First-principles data

optPBE-vdW gives the (11$\bar{2}$0) face of Pd$_{2}$NiGe$_{4}$ (space group #166) (film thickness 9.6 Å) a calculated band gap of 0.00 eV.
DFT-r2SCAN predicts that a film, in (10$\bar{1}$0) orientation, of Hf$_{6}$Sn$_{2}$Ge (film thickness ~13 Å, plane indexed on the ordered lattice, In replacing the outermost Sn atoms) has a calculated band gap of 0.00 eV.
PBEsol+DMFT gives Sc$_{4}$Ir$_{2}$Rh (space group #166) a calculated band gap of 0.00 eV.
DFT-HSE06 gives the (110) face of MnAuAg (space group #107) (film thickness 9.4 Å) a calculated band gap of 0.00 eV.
HISS predicts that the (100) face of Rb$_{2}$NiCl$_{5}$ (space group #107) (film thickness 10.5 Å) has a calculated band gap of 1.98 eV.
DFT-HSE06 predicts that a (110) film of Sc2Au3Ag (about 12 Å thick) has a calculated band gap of 0.00 eV.
DFT-HSE06 predicts that the (100) face of Au$_{6}$AgIn$_{3}$ (space group #11) (film thickness 8.2 Å) has a calculated band gap of 0.00 eV.
HISS predicts that the (100) face of magnesium tin nitride (space group #33) (film thickness 8.9 Å) has a calculated band gap of 1.77 eV. As measured, bulk MgSnN2 (alloy, Fm-3m) has a band gap of 2.3 eV.
DFT-r2SCAN predicts that the (110) face of Ta$_{2}$MnRu (space group #123) (film thickness 6.5 Å) has a calculated band gap of 0.00 eV.
DFT-r2SCAN predicts that the (10$\bar{1}$1) face of ScPd$_{3}$Au$_{3}$ (space group #148) (film thickness 11.8 Å) has a calculated band gap of 0.00 eV.
DFT-r2SCAN gives the (11$\bar{2}$0) face of K$_{4}$CdBi$_{2}$ (space group #166) (film thickness 6.1 Å) a calculated band gap of 0.83 eV.
DFT-HSE06 predicts that the (11$\bar{2}$0) face of MgSc$_{2}$Pd$_{4}$Sn (space group #166) (film thickness 9.1 Å) has a calculated band gap of 0.00 eV.
HISS gives a film, in (10$\bar{1}$0) orientation, of Pd$_{4}$Cu$_{3}$Ga$_{2}$ (film thickness ~7 Å, plane indexed on the ordered lattice, Zn replacing the outermost Cu atoms) a calculated band gap of 0.00 eV.
mBEEF gives a film, in (110) orientation, of Ti$_{2}$MoAl (t ≈ 14 Å, outermost Ti atoms replaced with Ta) a calculated band gap of 0.00 eV.
DFT-r2SCAN gives the (11-20) surface of YAgSe2 (space group P-3m1) (8.0 Å film) a calculated band gap of 1.84 eV.
HSEsol+SOC gives the (110) face of ordered Ta$_{0.5}$Nb$_{0.5}$Mo (space group #123) (film thickness 9.0 Å) a calculated band gap of 0.00 eV.
HSEsol predicts that the (010) face of Ca$_{2}$Zn$_{3}$In (space group #8) (film thickness 6.8 Å) has a calculated band gap of 0.00 eV.
HLE16 predicts that the (010) face of Ga$_{3}$Al$_{3}$Sb$_{2}$PAs$_{3}$ (space group #8) (film thickness 12.3 Å) has a calculated band gap of 1.59 eV.
OFR2 predicts that the (0001) face of Mg$_{6}$In$_{8}$Ga (space group #148) (film thickness 12.2 Å) has a calculated band gap of 0.00 eV.
DFT-r2SCAN predicts that the (11$\bar{2}$0) face of Co$_{3}$Ni (space group #166) (film thickness 3.7 Å) has a calculated band gap of 0.00 eV.
DFT-HSE06 gives Ag$_{4}$C$_{4}$N$_{4}$Te$_{3}$S (space group #6) a calculated band gap of 2.71 eV.
WC predicts that the (001) face of MgInBi (space group #62) (film thickness 12.8 Å) has a calculated band gap of 0.00 eV.
DFT-PBEsol gives the (001) surface of NbZnGa (space group P4/nmm) (13.6 Å film) a calculated band gap of 0.00 eV.
DFT-r2SCAN gives a film, in (111) orientation, of Cu$_{2}$P (t ≈ 12 Å, outermost Cu atoms replaced with Pd) a calculated band gap of 0.00 eV.